Simulation summary

When YAl2Si2 [P-3m1, #164] is calculated with r²SCAN, the lattice parameter a is 4.179 angstrom, the unit-cell parameter c is 6.608 angstrom, the density is 3.307 g/cm³, the avg. NN distance r_NN is 2.590 angstrom, the minimum distance from Al to its nearest neighbors is 2.495 angstrom and the longest Al bond length in the first coordination shell is 2.514 angstrom. When it is measured, a = 4.195, c = 6.581 Å (powder, X-ray diffraction). We ran GGA-PBEsol on EuYRu4Al6 [P6/mmm, #191] and found that its lattice parameter a is 5.423 angstrom, its unit-cell parameter c is 8.013 angstrom, its density is 6.566 g/cm³, its avg. NN distance r_NN is 2.639 angstrom, its minimum distance from Eu to its nearest neighbors is 3.131 angstrom and its longest Eu bond length in the first coordination shell is 3.374 angstrom. When low clinoenstatite magnesium metasilicate is calculated with GGA-PBE, the lattice parameter a is 9.471 angstrom, the cell parameter along the b axis is 8.946 angstrom, the unit-cell parameter c is 5.238 angstrom, the density is 3.083 g/cm³, the avg. NN distance r_NN is 1.709 angstrom and the β angle of the conventional unit cell is 102.9 degrees. As measured, it has a = 9.607, b = 8.815, c = 5.169 Å (299 K, X-ray powder diffraction, on the paper's own axes) and a density of 3.19 g/cm³ (clinoenstatite, theoretical density). We ran GGA-PBEsol on ditantalum pentoxide [Pmmn, #59] (-1% biaxial strain in the (100) plane) and found that its lattice parameter a is 3.872 angstrom, its cell parameter along the b axis is 12.88 angstrom, its unit-cell parameter c is 3.828 angstrom, its density is 7.684 g/cm³, its avg. NN distance r_NN is 1.929 angstrom and its minimum distance from Ta to its nearest neighbors is 1.896 angstrom. In experiments on unstrained Ta2O5 (rhombic), the density is 8.2 g/cm³. When BaPbZr2O6 [Pmm2] (-3% biaxial strain in the (001) plane) is calculated with GGA-PBEsol, the lattice parameter a is 4.040 angstrom, the cell parameter along the b axis is 8.074 angstrom, the unit-cell parameter c is 4.355 angstrom, the density is 7.282 g/cm³, the avg. NN distance r_NN is 2.139 angstrom and the minimum distance from Ba to its nearest neighbors is 2.760 angstrom. We ran GGA-PBEsol on InFeNP [Pmm2, #25] and found that its lattice parameter a is 3.395 angstrom, its cell parameter along the b axis is 3.571 angstrom, its unit-cell parameter c is 4.989 angstrom, its density is 5.920 g/cm³, its avg. NN distance r_NN is 2.006 angstrom and its minimum distance from Fe to its nearest neighbors is 1.826 angstrom. When zinc monosulfide [P3m1, #156] (-2.4% biaxial strain in the (0001) plane) is calculated with r²SCAN, the lattice parameter a is 3.718 angstrom, the unit-cell parameter c is 25.27 angstrom, the density is 4.280 g/cm³, the avg. NN distance r_NN is 2.304 angstrom, the minimum distance from S to its nearest neighbors is 2.304 angstrom and the longest S bond length in the first coordination shell is 2.323 angstrom. In the lab, unstrained ZnS (wurtzite, P63mc) shows a density of 4.1 g/cm³ (synthetic). When Al4P2AsSb [P-42m] (-2.4% uniaxial strain along [110]) is calculated with GGA-PBE, the lattice parameter a is 5.672 angstrom, the unit-cell parameter c is 5.809 angstrom, the density is 3.258 g/cm³, the avg. NN distance r_NN is 2.443 angstrom, the minimum distance from Al to its nearest neighbors is 2.406 angstrom and the longest Al bond length in the first coordination shell is 2.604 angstrom. We ran GGA-PBE on YAl6InN8 [C2/m] (at 12 GPa) and found that its lattice parameter a is 9.323 angstrom, its cell parameter along the b axis is 4.331 angstrom, its unit-cell parameter c is 8.532 angstrom, its density is 5.177 g/cm³, its avg. NN distance r_NN is 2.013 angstrom and its average distance from the Al site to its 6 nearest neighbors is 2.109 angstrom. When gadolinium scandium oxide [Pnma, #62] (-0.8% uniaxial strain along [010]) is calculated with GGA-PBEsol, the lattice parameter a is 5.739 angstrom, the cell parameter along the b axis is 7.846 angstrom, the unit-cell parameter c is 5.464 angstrom, the density is 6.755 g/cm³, the avg. NN distance r_NN is 2.117 angstrom and the minimum distance from Gd to its nearest neighbors is 2.247 angstrom. As measured, GdScO3 (orthorhombic perovskite, Pnma) has a = 5.745, b = 7.931, c = 5.481 Å (Pnma setting, powder X-ray diffraction, on the paper's own axes). As measured, unstrained GdScO3 (perovskite, Pnma) has a density of 6.638 g/cm³ (from unit-cell volume). We ran GGA-PBEsol on CrTiNbN3 [P3m1] (-3% biaxial strain in the (0001) plane) and found that its lattice parameter a is 2.914 angstrom, its unit-cell parameter c is 7.453 angstrom, its density is 7.112 g/cm³, its avg. NN distance r_NN is 2.063 angstrom, its minimum distance from N to its nearest neighbors is 2.017 angstrom and its longest N bond length in the first coordination shell is 2.183 angstrom. We ran GGA-PBE on CoNiSi2 [Pmn2_1, #31] (-2% biaxial strain in the (100) plane) and found that its lattice parameter a is 3.274 angstrom, its cell parameter along the b axis is 5.117 angstrom, its unit-cell parameter c is 5.685 angstrom, its density is 6.060 g/cm³, its avg. NN distance r_NN is 2.272 angstrom and its minimum distance from Co to its nearest neighbors is 2.286 angstrom. When CuAu-ordered Ga2PAs is calculated with GGA-PBE, the lattice parameter a is 3.977 angstrom, the unit-cell parameter c is 5.624 angstrom, the density is 4.581 g/cm³, the avg. NN distance r_NN is 2.421 angstrom, the minimum distance from As to its nearest neighbors is 2.465 angstrom and the longest As bond length in the first coordination shell is 2.465 angstrom. When BaNi2GeAs [C2/m] (+1% uniaxial strain along [010]) is calculated with GGA-PBEsol, the lattice parameter a is 11.95 angstrom, the cell parameter along the b axis is 4.189 angstrom, the unit-cell parameter c is 8.485 angstrom, the density is 6.801 g/cm³, the avg. NN distance r_NN is 2.510 angstrom and the minimum distance from Ba to its nearest neighbors is 3.259 angstrom. We ran PBE+D3(BJ) on In2SeS [P63mc] (at 2 GPa) and found that its lattice parameter a is 3.895 angstrom, its unit-cell parameter c is 16.03 angstrom, its density is 5.370 g/cm³, its avg. NN distance r_NN is 2.575 angstrom, its minimum distance from S to its nearest neighbors is 2.532 angstrom and its longest S bond length in the first coordination shell is 2.532 angstrom. We ran GGA-PBE on CsCrP2Se7 [C2, #5] (-0.5% uniaxial strain along [100]) and found that its lattice parameter a is 9.182 angstrom, its cell parameter along the b axis is 10.31 angstrom, its unit-cell parameter c is 7.452 angstrom, its density is 3.802 g/cm³, its avg. NN distance r_NN is 2.396 angstrom and its minimum distance from P to its nearest neighbors is 2.209 angstrom. When Na2LiScF6 [Fm-3m, #225] is calculated with GGA-PBEsol, the lattice parameter a is 7.908 angstrom, the density is 2.845 g/cm³ and the avg. NN distance r_NN is 2.133 angstrom. When BaZrO3 [I4/mcm] (-0.5% uniaxial strain along [001]) is calculated with GGA-PBEsol, the lattice parameter a is 5.918 angstrom, the unit-cell parameter c is 8.339 angstrom, the density is 6.289 g/cm³, the avg. NN distance r_NN is 2.245 angstrom, the minimum distance from Ba to its nearest neighbors is 2.863 angstrom and the strain averaged over the two transverse directions is 0.125 %. Experiment gives unstrained BaZrO3 (cubic perovskite, Pm-3m) a density of 6.24 g/cm³. We ran GGA-PBE on Bi4AsO4Br [C2/m, #12] (at 1 GPa) and found that its lattice parameter a is 12.85 angstrom, its cell parameter along the b axis is 3.914 angstrom, its unit-cell parameter c is 8.076 angstrom, its density is 8.921 g/cm³, its avg. NN distance r_NN is 2.444 angstrom and its minimum distance from Bi to its nearest neighbors is 2.230 angstrom. We ran GGA-PBEsol on CoNi3Si4 [R3] (-1.5% biaxial strain in the (0001) plane) and found that its lattice parameter a is 6.197 angstrom, its unit-cell parameter c is 7.759 angstrom, its density is 6.705 g/cm³, its avg. NN distance r_NN is 2.319 angstrom, its minimum distance from Ni to its nearest neighbors is 2.317 angstrom and its longest Ni bond length in the first coordination shell is 2.767 angstrom. When WMoN2 [P6_3/mmc, #194] (+3% biaxial strain in the (0001) plane) is calculated with r²SCAN, the lattice parameter a is 2.938 angstrom, the unit-cell parameter c is 11.30 angstrom, the density is 12.10 g/cm³, the avg. NN distance r_NN is 2.184 angstrom, the minimum distance from W to its nearest neighbors is 2.159 angstrom and the longest W bond length in the first coordination shell is 2.159 angstrom. When Cs2AuScCl6 [Pmn2_1, #31] (at 4 GPa) is calculated with GGA-PBE, the lattice parameter a is 3.910 angstrom, the cell parameter along the b axis is 9.004 angstrom, the unit-cell parameter c is 15.19 angstrom, the density is 4.474 g/cm³, the avg. NN distance r_NN is 2.611 angstrom and the average distance from the Sc site to its 6 nearest neighbors is 2.513 angstrom. When Ta3VC4 [P2_1/m, #11] is calculated with GGA-PBEsol, the lattice parameter a is 5.359 angstrom, the cell parameter along the b axis is 3.098 angstrom, the unit-cell parameter c is 10.25 angstrom, the density is 12.71 g/cm³, the avg. NN distance r_NN is 2.160 angstrom and the β angle of the conventional unit cell is 99.80 degrees. We ran GGA-PBE on GaAl5As6 [Cm] and found that its lattice parameter a is 15.05 angstrom, its cell parameter along the b axis is 4.054 angstrom, its unit-cell parameter c is 9.670 angstrom, its density is 3.827 g/cm³, its avg. NN distance r_NN is 2.481 angstrom and its β angle of the conventional unit cell is 105.8 degrees.